LiBO2 in I-42d, (110) surface, 8.9 Å film
functional: HSE06@PBE
calculated minimum direct band gap: 7.359 eV
lab value: bulk LiBO2 (P21/c): optical gap 7.56 eV (vacuum-UV transmission cutoff)

alpha-quartz SiO2 in P3221, (0001) surface, 10.9 Å film
functional: PBE0@PBE
calculated minimum direct band gap: 6.517 eV
lab value: bulk SiO2 (P42/mnm): optical gap 8.75 eV (single crystal, 290 K, optical absorption threshold)

ZrNBr in Pmmn, sheet, 1 layer
functional: DFT (LDA)
calculated minimum direct band gap: 1.773 eV

Hf2ZrSe6 in C2/m
functional: r²SCAN+D3(BJ)-ATM
calculated minimum direct band gap: 0.746 eV

ordered Cd0.5Zn0.5Te in R3m, (11-20) face, 4.5 Å film
functional: HSE06@PBE
calculated minimum direct band gap: 2.806 eV

ScAlPAs in Pmn21, (100) surface, 8.2 Å film
functional: DFT (r2SCAN)
remark: doubtful: the cells may differ in a second way, such as a distortion that only some of them made, so their differences needn't come from the stated change
calculated minimum direct band gap: 1.187 eV

SnGe4STe4 in Cm, (010) face, 8.4 Å film
functional: HSE06@PBE
calculated minimum direct band gap: 1.303 eV

HgSnS2 in R3m
functional: HSEsol
calculated minimum direct band gap: 1.657 eV